DFT results

r2SCAN meta-GGA run on tetragonal Co3Ti5 (P4/mmm, #123) finished: elongation ratio of the Wulff shape = 1, Wulff shape flatness = 1.073, relative area of the most exposed facet family in the Wulff construction = 46 %, ⟨γ⟩_Wulff = 2.22 J/m2, nanoparticle formation energy (size 5 nm) = -0.044 eV per atom, Wadell sphericity of the Wulff polyhedron = 0.94
HSE06, as a correction to r2SCAN+rVV10 run on tetragonal AlCd2AgSe4 (101) (I-42m, #121) finished: HSE06 depth of the valence band maximum below the vacuum level = 6.28 eV, electron affinity (EA) from the HSE06 hybrid functional = 4.42 eV
r2SCAN+rVV10, against HSE06's band edges run on Mg2Sn2AsP3 (C2), Ni on Sn's site finished: donor level below the CBM = 1.65 eV, energy of the defect's acceptor level (E_VBM = 0) = 0.60 eV, deepest defect transition level, from the nearer of the VBM and CBM = 0.60 eV
r2SCAN meta-GGA run on monoclinic Ti4ZrN (001) (C2/c, #15) finished: surface energy = 2.35 J/m2
r2SCAN meta-GGA run on TiMn2GaC2 (P63/mmc) finished: magnetic moment = 0.00 Bohr magnetons per atom
r2SCAN+rVV10 run on Zr3S (P42/n), (110) surface finished: work function φ = 3.25 eV
DFT (PBEsol) run on tetragonal Y4GeSe3 (I4/mmm, #139) finished: bulk modulus B0 = 82 GPa
r2SCAN meta-GGA run on rhombohedral HfMgO3 (R-3, #148) finished: STH binding energy = 0.81 eV, STH level depth = 2.12 eV, depth of the self-trapped hole level on O = 2.12 eV
a fit to the RPA's screening (on r2SCAN's bands) run on rhombohedral W3HfCs2O12 (R-3m, #166) finished: inverse screening length μ = 1.29 Å⁻¹
the study of adsorption in HSE06+D4 (starting from r2SCAN's structures) run on rhombohedral Ti3Sc5N8 (01-12) (R-3m, #166) (remark: on one of two sides that nearly tie) finished: HSE06-D4 Ead of O = 0.12 eV
r2SCAN+rVV10 run on monoclinic RhCd3Hg8Te8S4 (Cm, #8) finished: shear modulus G = 11 GPa, modulus of elasticity = 30 GPa
the study of doping limits (r2SCAN, against HSE06's band edges) run on tetragonal BeCu2GeS4 (I-42m, #121) finished: EC − EF at the n-type doping limit = 0.84 eV, p-type pinning energy relative to the VBM = 0.06 eV
rev-vdW-DF2 run on cubic Rb3PSe4 (I-43m, #217) finished: magnetic moment = 0.00 Bohr magnetons per atom
r2SCAN meta-GGA run on orthorhombic PbIn5 (Cmmm, #65) finished: magnetic moment = 0.00 Bohr magnetons per atom
a hydrogen-like model (on r2SCAN's band mass) run on tetragonal SnHgCuAgTe4 (I-4, #82), H interstitial (H_i) (remark: a hydrogen-like estimate) finished: donor level below the CBM (HSE06) = 0.01 eV, deepest defect level from the nearest band edge (HSE06) = 0.01 eV
r2SCAN meta-GGA run on triclinic Pt3Ni2 (P-1, #2), B interstitial (B_i) finished: interstitial boron binding energy = -0.02 eV, ΔV_rel(B_i) = 7.2 Å3, difference in total cell magnetic moment (with minus without one interstitial B atom) = -2 Bohr magnetons
r2SCAN+rVV10 run on trigonal Cd2SrSb2 (P-3m1, #164) finished: calculated bandgap energy = 0.38 eV
r2SCAN meta-GGA run on monoclinic Pd2Ac5O12 (C2/m, #12) finished: atomic volume = 16.7 Å³/atom
r2SCAN meta-GGA run on GdInO3 (P63/mmc) finished: atomic volume = 14.5 Å³/atom [lab value: GdInO3 (P63cm): volume 14.27 Å³/atom (273 K, diffraction)]
r2SCAN meta-GGA run on tetragonal TcSc2Si2 (211) (P4/mbm, #127) finished: surface energy = 1.91 J/m2
DFT (PBEsol) run on Heusler AlNi2Sc finished: atomic volume = 13.4 Å³/atom
r2SCAN+rVV10 run on FeNb4Se8 (P63/mmc) finished: heat of formation = -0.97 eV per atom
HSE06 hybrid DFT run on monoclinic ordered CuAlSe1.5S0.5 (C2, #5) finished: calculated min. direct gap = 2.47 eV, calculated band gap with SOC = 2.44 eV
r2SCAN meta-GGA run on AgInSe2 (R-3m), (10-11) surface finished: surface energy = 0.25 J/m2